DFT results

SG4 gives rhombohedral In3AlP3Sb [R3m, No. 160] a formation energy per atom of -0.14 eV/atom. DFT (PBEsol) predicts that orthorhombic In2GaN3 [Imm2, No. 44] has a formation energy per atom of -0.16 eV/atom. DFT-LDA predicts that orthorhombic Ni4GaAlSn2 [Pmmm, No. 47] (remark: doubtful: it includes the strain energy of another functional's geometry) has a formation energy per atom of -0.20 eV/atom. r²SCAN+rVV10 predicts that rhombohedral KAg2Cu3P2 [R-3m, No. 166] has a formation energy per atom of -0.14 eV/atom. DFT-LDA gives tetragonal TaPt2Cu [I4/mmm, No. 139] a formation energy per atom of -0.58 eV/atom. DFT-LDA gives tetragonal CrCoNi2 [P4/mmm, No. 123] (remark: doubtful: it includes the strain energy of another functional's geometry) a formation energy per atom of 0.05 eV/atom. DFT-LDA gives CuAgBi2O4 [C2/m] a formation energy per atom of -0.82 eV/atom. TM predicts that CaLaAl2Si2 [P-3m1] has a formation energy per atom of -0.53 eV/atom. mBEEF gives rhombohedral Ir3S8 [R-3, No. 148] a formation energy per atom of -0.25 eV/atom. hybrid DFT (HSE06) predicts that tetragonal MgAgZn2Se4 [I-42m, No. 121] has a formation energy per atom of -0.69 eV/atom. PET-OMat-S+D3(BJ) (machine-learned potential) predicts that orthorhombic OsBiSb [Pmn2_1, No. 31] has a formation energy per atom of 0.17 eV/atom. DFT (r2SCAN) gives monoclinic Cs4Pt2S2TeSe [Cm, No. 8] a formation energy per atom of -1.05 eV/atom. MS2 gives tetragonal In2GaSb3 [I-4m2, No. 119] (remark: doubtful: it includes the strain energy of another functional's geometry) a formation energy per atom of -0.08 eV/atom. PET-OMat-S (machine-learned potential) gives tetragonal Sc2Co [I4/mcm, No. 140] a formation energy per atom of -0.26 eV/atom. In the lab, it shows a formation enthalpy of -80.2 kJ/mol (give or take 0.02, by direct synthesis calorimetry). DFT (PBEsol) gives orthorhombic TlAlNP [Pmc2_1, No. 26] a formation energy per atom of -0.21 eV/atom. DFT (PBEsol) predicts that monoclinic ordered AlP0.625Sb0.375 [Pm, No. 6] has a formation energy per atom of -0.35 eV/atom. PET-OMat-S (machine-learned potential) predicts that rhombohedral Mo2WB6 [R-3m, No. 166] has a formation energy per atom of -0.23 eV/atom. PET-OMat-S (machine-learned potential) gives HfV3Si2C2 [P3m1] a formation energy per atom of -0.59 eV/atom. RPA@r²SCAN predicts that tetragonal Ti2NiAg [P4/mmm, No. 123] has a formation energy per atom of -0.07 eV/atom. DFT (r2SCAN) predicts that monoclinic CdSiGeO5 [C2/c, No. 15] has a formation energy per atom of -2.07 eV/atom. r²SCAN+SOC predicts that antiperovskite Mg3NAs [Pm-3m, No. 221] has a formation energy per atom of -0.89 eV/atom. WC predicts that orthorhombic Mg2CdZnTe4 [Pmm2, No. 25] has a formation energy per atom of -0.54 eV/atom. PET-OMAD-S (machine-learned potential) predicts that In4AlP4Sb [Imm2] has a formation energy per atom of -0.21 eV/atom. RPA@r²SCAN gives tetragonal Rh2PdAl [I4/mmm, No. 139] a formation energy per atom of -0.43 eV/atom. DFT (PBEsol) predicts that trigonal ZnSnSe [P3m1, No. 156] has a formation energy per atom of -0.21 eV/atom. DFT (r2SCAN) predicts that tetragonal Ca2La4Pd5Pt [I4/mmm, No. 139] has a formation energy per atom of -0.82 eV/atom. SCAN+rVV10 gives Ag2GeSeTe [P21/m] (remark: doubtful: it includes the strain energy of another functional's geometry) a formation energy per atom of -0.04 eV/atom. SevenNet-l3i5 (machine-learned potential) predicts that tetragonal CoPt2Ni [P4/mmm, No. 123] has a formation energy per atom of -0.12 eV/atom. DFT (r2SCAN) predicts that SrCaMgAsSb [Cmc21] has a formation energy per atom of -1.21 eV/atom. RPA@r²SCAN gives CuAlF4 [I-4] (remark: doubtful: it includes the strain energy of another functional's geometry) a formation energy per atom of -2.74 eV/atom. DFT (PBEsol) predicts that orthorhombic RbAgH2I4 [I222, No. 23] has a formation energy per atom of -0.59 eV/atom. PET-OMat-S (machine-learned potential) predicts that orthorhombic CoNi3V2Si6 [Fmm2, No. 42] has a formation energy per atom of -0.40 eV/atom.